First-principles data

| compound | symmetry | case | theory | remark | result | experiment |
|---|---|---|---|---|---|---|
| intermetallic BaMnPd2 | P4/mmm | - | SevenNet-l3i5 (machine-learned potential) | without LO-TO splitting | highest-frequency Γ mode without LO–TO splitting 178 cm-1 | - |
| Sn3GeSi2N8 | Pm | -1.2% biaxial strain in the (001) plane | MACE-MPA-0 (machine-learned potential) | - | cell volume per atom 13.6 Å³/atom | - |
| schiavinatoite (BNbO4) | - | +1.5% shear strain between [110] and [001] | PBE | - | hole effective mass mh* harmonically averaged over directions 1.901 m_e; E_strain 0.927 meV atom⁻¹; shear stress 2.173 GPa | - |
| hafnium zirconium nitride HfZr2N3 | P-3m1 | on the lattice of HfTi2N3 | r2SCAN | - | average DOS within approximately ±0.4 eV of the Fermi level 0.245 states/eV per atom | - |
| CdZn7S6Te2 | P3m1 | +1.5% biaxial strain in the (11-20) plane | Stillinger-Weber (force field) | - | cell volume per atom 23.1 Å³/atom | - |
| magnesium zinc oxide MgZnO2 | P3m1 | at 3 GPa | PBEsol | - | length of lattice vector a 3.248 Å; unit cell dimension c 5.080 Å; theoretical density 4.354 g cm⁻³; mean nearest-neighbor separation 1.959 Å; minimum first-shell coordination distance d_min of O 1.950 Å; longest O–neighbour distance in the first coordination sphere 1.974 Å | - |
| B6N5P | P-6m2 | - | PBE+D3(BJ) | - | length of lattice vector a 2.651 Å; unit cell dimension c 20.02 Å; theoretical density 2.260 g cm⁻³; mean nearest-neighbor separation 1.531 Å | - |
| intermetallic HfSc | Cmmm | - | MS2 | - | cell volume per atom 22.7 Å³/atom | - |
| inverse perovskite Sc3AlN | - | on the lattice of Sc3InN | PET-OMat-S (machine-learned potential) | - | compression modulus 93 GPa | - |
| fcc copper | - | - | PBE | doubtful | length of lattice vector a 3.619 Å | a = 3.615 Å (polycrystal, electropolished, commercial-purity copper M1, X-ray diffraction) |
| hafnium cobalt boride HfCoB2 | I-4m2 | - | r2SCAN | - | average DOS within approximately ±0.2 eV of the Fermi level 0.674 states/eV per atom | - |
| NaBiZr2O6 | P4mm | on the lattice of NaBiTi2O6 | GW (G0W0@PBE) | - | calculated energy band gap 3.66 eV | - |
| AlBAs2 | Cm | - | PBE | - | average DOS within approximately ±0.4 eV of the Fermi level 0.154 states/eV per atom | - |
| cobalt nickel silicide CoNiSi4 | P4/mmm | +1% biaxial strain in the (001) plane | PBEsol | - | cell volume per atom 12.8 Å³/atom | - |
| Zr10AlSi6Sn | P-31m | - | SevenNet-l3i5 (machine-learned potential) | - | elastic tensor component C44 39.74 GPa; polycrystalline Poisson's ratio ν (Hill average) 0.340; longitudinal acoustic velocity (polycrystalline average) 5.498 km s⁻¹; shear sound speed (polycrystalline) 2.709 km s⁻¹; Debye temperature derived from elastic moduli 339.7 K | - |
| lanthanum silver zinc antimonide La2AgZnSb4 | P-4m2 | -3% biaxial strain in the (001) plane | RPBE | - | calculated energy band gap 0.00 eV | - |
| intermetallic Hf3Nb4 | Fmm2 | -1.5% uniaxial strain along [010] | PBE | - | length of lattice vector a 3.391 Å; length of lattice vector b 4.887 Å; unit cell dimension c 33.27 Å; theoretical density 10.93 g cm⁻³; mean nearest-neighbor separation 2.849 Å; minimum first-shell coordination distance d_min of Nb 2.761 Å | - |
| lanthanum iridium silicide LaIrSi3 | I4mm | -1.5% biaxial strain in the (110) plane | vdW-DF-cx | - | cell volume per atom 17.8 Å³/atom | unstrained LaIrSi3 (I4mm): volume = 18.04 Å³/atom (diffraction) |
| CsCl (caesium chloride) | Fm-3m | on the lattice of RbCl | PBEsol | - | εs 4.9 | unstrained CsCl (Pm-3m): static permittivity = 7.2 (table mostly at 300 K) |
| TlO4Cl | F-43m | +1.5% biaxial strain in the (001) plane | LDA | - | E_strain 1.192 meV atom⁻¹; average in-plane normal stress (+ tensile, − compressive) 0.745 GPa | - |
| strontium hafnium tantalum oxide Sr3Hf2TaO9 | P4/mmm | - | MACE-MPA-0 (machine-learned potential) | - | lowest zone-centre optic mode frequency (negative when imaginary) -27.95 cm-1 | - |
| stishovite (SiO2) | P42/mnm | -1.2% uniaxial strain along [110] | PBE | - | average Poisson strain 0.115 % | - |
| BePb2S2Se | P3m1 | - | PBEsol | - | calculated minimum direct band gap 1.186 eV | - |
| RbGeI3 | Pm-3m | - | RPBE | - | cell volume per atom 46.3 Å³/atom | volume = 43.07 Å³/atom (diffraction) |